First-principles data

HSE gives Ge₄S₃Se₃Te₂ (P3m1) a computed bandgap energy of 0.00 eV.
r²SCAN+SOC gives Au2ZnSnS3Te (Cm) (remark: doubtful: it includes the strain energy of another functional's geometry) a formation energy from the elements of -0.27 eV/atom.
BEEF-vdW predicts that Au₈Pd₂CaSr (Imm2) has a density of electronic states g(E) within roughly 0.4 eV on either side of the Fermi level of 0.301 states/eV per atom and a mixing energy relative to SrPdAu₄ and CaPdAu₄ in the P6̄m2 structure of -1.007 meV per atom.
When unstrained GeO2 (P42/mnm) is measured, the static permittivity is 14.5 (single crystal, in the basal plane, infrared reflectance). DFT-LDA gives rutile GeO₂ (-2% uniaxial strain along [110]) a static εr of 12.9.